formula	symmetry	case	measured	functional	remark	result
cubic Zn<sub>3</sub>CdS<sub>4</sub>	P-43m	-	Cd0.25Zn0.75S (alloy, P63mc): band gap 3.2 eV (film, optical absorption)	PBE0@PBE	-	calculated widest gap near the Fermi level 3.479 eV; calculated gap between filled and empty levels 3.479 eV
trigonal SnNbS<sub>3</sub>Se	P3m1	neutral sulfur vacancy (site 1 of 3), calculated in a cell of 24 atoms	-	optB88-vdW	-	density of states within about 0.4 eV of the Fermi level 0.360 states/eV per atom
HfZr2Ni3Al3	Amm2	-	-	PET-OMat-S (machine-learned potential)	-	formation energy -0.65 eV/atom
PtSnSe<sub>4</sub>	-	freestanding sheet	-	rev-vdW-DF2	-	calculated band gap 0.84 eV
rutile vanadium(IV) oxide(100) surface	P4<sub>2</sub>/mnm	6.8 Å thin film	-	PBE	doubtful: it includes the strain energy of another functional's geometry	surface energy 0.68 J/m2
Y3In2N5	R-3m	(11-20) surface, 6.9 Å film	-	LDA	doubtful: it includes the strain energy of another functional's geometry	surface energy 2.08 J/m2
elemental silicon(110) surface	-	H-terminated 5.8 Å slab	-	HSE06	-	ionization energy 5.32 eV
orthorhombic titanium(IV) oxide	C222<sub>1</sub>	hydrogen incorporated on the oxygen sublattice (site 3 of 3), on 1 of 24 sublattice sites	-	r2SCAN	doubtful: it includes the strain energy of another functional's geometry	substitution energy 5.69 eV
trigonal Ag<sub>3</sub>ClBr<sub>2</sub>	P-3m1	mercury incorporated on the silver sublattice (next to 3 Br and 3 Cl), on 1 of 12 sublattice sites	-	PBE+D4	-	calculated gap between filled and empty levels 0.000 eV
rhombohedral Mg<sub>5</sub>S<sub>4</sub>Te	R-3m	neutral magnesium vacancy (site 2 of 3), 30-atom supercell, elemental reference states	-	PBEsol	-	formation energy 2.74 eV
InGa2AlP3As	Cm	-	-	SevenNet-l3i5 (machine-learned potential)	-	volume 22.7 Å³/atom
K4ZnPAs	R3m	(11-20)-oriented surface, 14.1 Å thick film	-	PBEsol	-	ionization energy 2.87 eV
tetragonal IrNa<sub>4</sub>O<sub>4</sub>(001) surface	I4/m	7.1 Å thin film	-	PBE	doubtful	largest spin moment on one atom 1.658 μB; density of states within about 0.2 eV of the Fermi level 0.596 states/eV per atom; spin polarisation near the Fermi level 5.76 %
orthorhombic PtZrGe<sub>2</sub>	Pmn2<sub>1</sub>	-	-	vdW-DF-cx	-	density of states within about 0.2 eV of the Fermi level 0.410 states/eV per atom
ferroelectric sodium nitrite(110) surface	-	9.1 Å thin film	-	PBE	-	surface energy 0.10 J/m2
monoclinic NiPtGeSi(010) surface	P2<sub>1</sub>/m	3.6 Å thin film	-	MACE-MPA-0 (machine-learned potential)	-	surface energy 1.01 J/m2